Computed values

Calculations on Si<sub>2</sub>CSn [Cm, no. 8] with DFT-r2SCAN yield a density of states within about 0.4 eV of the Fermi level of 0.159 states/eV per atom. Calculations on a 2D form of rucklidgeite (PbBi<sub>2</sub>Te<sub>4</sub>) (2 layers thick) with DFT-HSE06 yield a calculated band gap of 0.96 eV. When PbBi2Te4 (R-3m) is measured, the band gap is 0.23 eV (an indirect gap, at 17 K, by angle-resolved photoemission, on a single crystal). With DFT (LDA), we obtain for a 2D form of VS<sub>2</sub> [P-3m1, no. 164] (4 layers thick) a density of states within about 0.2 eV of the Fermi level of 0.639 states/eV per atom. Calculations on a Ga<sub>Sn</sub> center in SnPtS<sub>3</sub>Se [Pm, no. 6] (1-in-4 replacement) with DFT (LDA) yield a calculated gap between filled and empty levels of 0.000 eV. With DFT-r2SCAN, we obtain for a v<sub>Zr</sub>[0] center in gamma-ZrH (32-atom host supercell, Zr-rich regime) a formation energy of 2.91 eV. Calculations on a Ti<sub>W</sub> center in tetragonal WSi<sub>2</sub> (biaxial ε<sub>∥</sub> = +2% on (001), doping level 1/9) with PET-MAD-S 1.6 (machine-learned potential) yield a substitution energy of -0.40 eV. Calculations on InGaAl2P4 [R3m, no. 160] with HSE06@PBE yield a calculated band gap of 2.07 eV. Calculations on a H<sub>i</sub>[0] center in AlSb [P1, no. 1] (30-atom host supercell, Sb-rich regime) with MACE-MPA-0 (machine-learned potential) yield a formation energy of 0.18 eV. With DFT-PBEsol, we obtain for hexagonal close-packed Lu a density of states within about 0.2 eV of the Fermi level of 1.736 states/eV per atom and a mean Fermi velocity of 2.954 10⁵ m/s. Calculations on Hf<sub>2</sub>CuAl<sub>3</sub> [Cm, no. 8] with DFT-PBE yield a density of states within about 0.4 eV of the Fermi level of 0.373 states/eV per atom. With DFT-PBEsol, we obtain for a film with its surfaces parallel to the (110) planes of ScInN<sub>2</sub> (parent-cubic {100} orientation, thickness of about 9 Å, with replacement of the outermost scandium by gallium) (remark: doubtful) a work function of 4.61 eV. With DFT-PBEsol, we obtain for CsCl-type LuIr (remark: doubtful: the average over energy may be far from the value at the Fermi level itself, and can even change the other way) a density of states within about 0.4 eV of the Fermi level of 0.363 states/eV per atom. Calculations on the (001) facet of BaSiN<sub>2</sub> [Cmce, no. 64] (3.8 Å slab) with DFT-PBEsol yield a calculated smallest direct gap of 1.408 eV. Experimentally, bulk BaSiN2 (Cmce) has an optical gap of 4.1 eV (roughly, at an unstated temperature). With DFT (LDA), we obtain for a 2D form of Sb<sub>2</sub>S<sub>3</sub> [R-3m, no. 166] (2 layers thick) an ionization energy of 5.85 eV. With DFT (LDA), we obtain for the (001) facet of PdNiSi<sub>2</sub> [P2<sub>1</sub>/m, no. 11] (17.8 Å slab) a density of states within about 0.2 eV of the Fermi level of 0.390 states/eV per atom. With DFT (LDA), we obtain for a sheet of 1T-HfSe2 [P-3m1] (4 layers) an electron affinity of 5.38 eV. Calculations on Sn<sub>2</sub>ZrTiO<sub>6</sub> [R3m, no. 160] with DFT-PBEsol yield a volume of 13.4 Å³ per atom. Calculations on a N<sub>i</sub>[0] center in PtNiAl<sub>3</sub> [Cm, no. 8] (30-atom supercell at -0.5% (11-20) epitaxial strain) with revPBE yield a density of states within about 0.4 eV of the Fermi level of 0.252 states/eV per atom. With DFT-PBE, we obtain for a neutral F interstitial in LiIO3 [P63] (30-atom cell) a largest shift of a host atom of 1.642 Å. Calculations on AuAg<sub>2</sub> [P-3m1, no. 164] with DFT-PBE yield a volume of 17.8 Å³ per atom. With DFT-PBEsol, we obtain for the (110) surface of chalcopyrite CdSnP2 [I-42d] (4.2 Å film) a surface energy of 0.57 J/m². Calculations on the (001) surface of Li2HOI [Pnma] (9.7 Å film) with DFT-PBEsol yield a surface energy of 0.22 J/m². Calculations on FeCu [P4/mmm] with DFT-PBEsol yield a longitudinal speed of sound in a polycrystal of 5.367 km/s, a transverse speed of sound in a polycrystal of 2.657 km/s and an elastic Debye temperature of 396.0 K. Calculations on Sc<sub>4</sub>C<sub>3</sub>N [Pm-3m, no. 221] with DFT-PBEsol yield a formation energy of -0.64 eV per atom.